compound	space group	case	theory	remark	result	lab value
hexagonal KSr2AsI2	P-6m2	(11-20) facet, 4.5 Å film	HSE06@PBE	-	EA 2.1 eV	-
tetragonal La2H5	I41/amd	-	DFT (PBEsol)	-	DOS near E_F (about ±0.4 eV) 0.182 states/eV per atom	-
AlAs	-	(110) facet, 12.0 Å film	HSE06@PBE	-	IP 5.7 eV	AlAs (F-43m): ionisation energy 6 eV
β-NaAlO2	-	(010) facet, 10.6 Å film	DFT (PBE)	-	mean NN distance 1.887 angstrom; slab thickness between the outermost nuclei 9.339 angstrom; shortest interatomic distance 1.686 angstrom	-
D023-ZrGa3	-	-	PET-MAD-S 1.6 (machine-learned potential)	-	ΔE_f -0.5 eV/atom	-
monoclinic SnGeSb4Te8	P2/m	-	DFT (LDA)	doubtful: the gap is so narrow that the bands may be crossed or inverted	calculated minimum direct band gap 0.108 eV	-
Pt2GeSi	Pmc21	(010) surface, 6.1 Å film	DFT (PBE)	-	DOS near E_F (about ±0.2 eV) 0.548 states/eV per atom	-
hexagonal NbSe2	P63/mmc	isolated sheet, 1 layer	DFT (r2SCAN)	-	DOS near E_F (about ±0.2 eV) 0.870 states/eV per atom	-
trigonal SnGe2	P3m1	neutral Ge antisite on the Sn site (GeSn) (site 2 of 2), 24-atom cell	DFT (PBEsol)	-	DOS near E_F (about ±0.4 eV) 0.092 states/eV per atom	-
2H-WTe2	P63/mmc	sheet, 1 layer	HSE06@PBE	-	EA 3.2 eV	-
ordered GeS0.5Se0.5	-	neutral Ge vacancy (VGe) (next to 2 S and 1 Se) in a sheet, 32-atom cell, from the pure elements	DFT (PBEsol)	-	defect formation enthalpy ΔH_f 0.9 eV	-
trigonal CdZn2O3	P3m1	(11-20) facet, 10.1 Å film	PBEsol+D3	-	calculated minimum direct band gap 0.857 eV	-
Ga2AlAs3	P3m1	neutral Al vacancy, 54-atom cell, from the pure elements	DFT (PBE)	-	defect formation enthalpy ΔH_f 3.6 eV	-
tetragonal Ga3P2As	I-4m2	(100) facet, 7.8 Å film	SCAN	-	IP 5.4 eV	-
monoclinic CdZn5S4Te2	Cm	-	MACE-MPA-0+D3(BJ) (machine-learned potential)	-	bulk modulus B_0 63 GPa	-
hexagonal ordered Ta0.5Nb0.5C	P-6m2	(11-20) facet, 11.0 Å film	DFT (LDA)	-	mean NN distance 2.075 angstrom; slab thickness between the outermost nuclei 9.637 angstrom; shortest interatomic distance 2.006 angstrom	-
HfGeO4	Cmmm	(100) surface, 13.1 Å film	DFT (PBE)	-	EA 6.8 eV	-
AlN	Fm-3m	Pb substituting for Al, 1 in 27	DFT (PBE)	-	a 4.123 angstrom; average bond length at the dopant site (6 nearest neighbors) 2.247 angstrom; relative change in volume per atom 4.042 %	-
B1 NbC	-	-	RPBE	-	cell volume per atom 12 Å^3/atom	volume 11.16 Å³/atom (diffraction)
rhombohedral Ta3W4	R3	neutral W antisite on the Ta site (WTa), 35-atom cell, W-rich	r2SCAN+D3(BJ)	-	defect formation enthalpy ΔH_f -0.3 eV	-
Hf4Zr2Se7S5	-	sheet	DFT (r2SCAN)	-	EA 5.1 eV	-
orthorhombic Al3GaP2As2	Fmm2	-	r2SCAN+D3(BJ)	doubtful: it includes the strain energy of another functional's geometry	ΔE_f -0.6 eV/atom	-
V2CO2	-	isolated sheet	DFT (PBEsol)	-	electron work function 5.3 eV	-
monoclinic LaY5Al2O12	Cm	-	DFT (r2SCAN)	-	density 5.122 g/cc; mean NN distance 1.995 angstrom; a 11.24 angstrom; b 8.844 angstrom; c lattice constant 5.407 angstrom; cell angle beta (conventional cell) 90.38 °	-